First-principles data

Sc6SbAs2Se3 (C2/m) by r²SCAN -> volume 21.2 Å³ per atom
In2LuAlS6 (R3) by EV93 -> calculated band gap 1.98 eV
CsCl-type RhAl, +2% strain applied along the [110] axis by vdW-DF-cx -> volume 13.5 Å³ per atom
Na2SeI4 (I4/mmm) by optB88-vdW (remark: doubtful) -> mean electron mass 0.38 electron masses
TeO2 (C2), +3% isotropic strain within the (100) plane by r²SCAN -> energy relative to the unstrained cell 5.044 meV/atom, mean in-plane stress, positive in tension 1.667 GPa
Sr2CaAu (Amm2) by r²SCAN -> density 4.271 g/cm³, mean distance to the nearest neighbour 3.155 Å, lattice constant a 4.148 Å, lattice constant b 4.775 Å, lattice constant c 16.19 Å, mean distance from the Ca site to its 2 nearest neighbours 3.078 Å
Li3Sr3P2Sb (P-62m) by GGA-PBEsol -> lowest optical phonon at the zone centre (negative if imaginary) 95.65 cm⁻¹
AuSiAs (R3m) by optB88-vdW -> calculated smallest direct gap 1.332 eV
Li3BiSe3S (Cm) by LDA -> lowest optical phonon at the zone centre (negative if imaginary) 37.99 cm⁻¹
HfNi (P4/nmm) by HSE -> lowest optical phonon at the zone centre (negative if imaginary) 98.81 cm⁻¹
zincblende MgS by GGA-PBEsol -> calculated band gap 3.33 eV
RhPt3 (Pmmm) by r2SCAN+rVV10 (remark: doubtful: it includes the strain energy of another functional's geometry) -> energy of formation -0.01 eV per atom
La2Tl2SSe3 (P3m1), at the lattice parameters of Y2Tl2SSe3 by r²SCAN -> mean distance to the nearest neighbour 2.986 Å, mean distance from the La site to its 6 nearest neighbours 2.925 Å
HfPtS2Se2 (C2/m) by r²SCAN -> calculated smallest direct gap 0.737 eV
MgYPt2 (P4/mmm) by OFR2 -> energy of formation -1.00 eV per atom
Cu2HfP2 (P-3m1) by vdW-DF3-opt2 -> density of states within about 0.2 eV of the Fermi level 0.129 states/eV per atom
VPt5 (Cmmm), at the lattice parameters of TiPt5 by r²SCAN -> mean distance to the nearest neighbour 2.718 Å, mean distance from the V site to its 12 nearest neighbours 2.749 Å
ZnCd3In2P2N8 (P1) by r²SCAN -> volume 12.9 Å³ per atom
Zr6Se3S (Amm2) by r2SCAN+rVV10 -> energy of mixing from Zr3Se2 and Zr3S2 in the I4/mmm structure 9.152 meV/atom
CuInSiS4 (I-4), +1% biaxial strain in the (001) plane, other dimensions held by r2SCAN+D4 -> calculated smallest direct gap 1.887 eV
RhAg2Ga (P4/mmm) by SCAN (remark: doubtful: it includes the strain energy of another functional's geometry) -> energy of formation -0.14 eV per atom
BeCu2SiTe4 (I-42m) by PET-OMAD-S (machine-learned potential) (remark: without LO-TO splitting) -> top optical phonon 469 cm⁻¹
KYSeTe (R3m) by LDA -> volume 29.9 Å³ per atom
CdHg2TeSSe (P21) by GGA-PBEsol -> volume 29.1 Å³ per atom
CaO, +1% isotropic strain within the (110) plane by HSE06+BSE -> binding energy of the lowest direct exciton 0.487 eV, energy of the lowest bright exciton 5.112 eV, refractive index at 589 nm with excitons 2.023 [observed: unstrained CaO (lime, rock-salt, Fm-3m): refractive index = 1.846 (at 530 nm)]
CaCdZn2S4 (Amm2), +1.5% strain applied along the [100] axis by r2SCAN+D4 -> calculated smallest direct gap 2.168 eV
TePCl (P3m1) by HSE06+D3 -> lattice constant a 3.742 Å, lattice constant c 6.083 Å, density 4.366 g/cm³, mean distance to the nearest neighbour 2.647 Å, mean distance from P to its 6 nearest neighbours 2.652 Å
Sr2CN2BrI (Cm) by GGA-PBEsol -> mean electron mass 0.40 electron masses
Mg8Cu2AlZn (P422) by r²SCAN (remark: without LO-TO splitting) -> top optical phonon 310 cm⁻¹
SiSe2 (Cc) by GGA-PBEsol -> volume 26.9 Å³ per atom [observed: SiSe2 (Ibam): volume = 28.28 Å³/atom (diffraction)]
Ca2In2S5 (P-3m1), -1.6% isotropic strain within the (0001) plane by rVV10 -> volume 25.1 Å³ per atom
Ba2Sc2AsP (Imma) by r2SCAN+SOC -> density of states within about 0.4 eV of the Fermi level 0.878 states/eV per atom, energy of mixing from BaScAs and BaScP in the P4/nmm structure 1.922 meV/atom